Simulation summary

We ran PBEsol+D3 on Na$_{2}$ZnGeO$_{4}$ [No. 20] (remark: doubtful: it includes the strain energy of another functional's geometry) and found that its E$_{form}$ is -1.79 eV per atom. We ran r2SCAN on Cu2SnS3 [Cc] and found that its E$_{form}$ is -0.43 eV per atom. Measurements on Cu2SnS3 (Cc) find a formation enthalpy of -264 kJ/mol (from its formation enthalpy from sulphides). When zirconium(IV) silicate [No. 26] is calculated with MACE-MPA-0 (machine-learned potential), the E$_{form}$ is -3.13 eV per atom. In the lab, ZrSiO4 (α, I41/amd) shows a formation enthalpy of -3.5087 eV/atom (298 K). We ran PET-MAD-S 1.6 (machine-learned potential) on In$_{2}$B$_{3}$AlAs$_{6}$ [No. 8] and found that its E$_{form}$ is -0.02 eV per atom.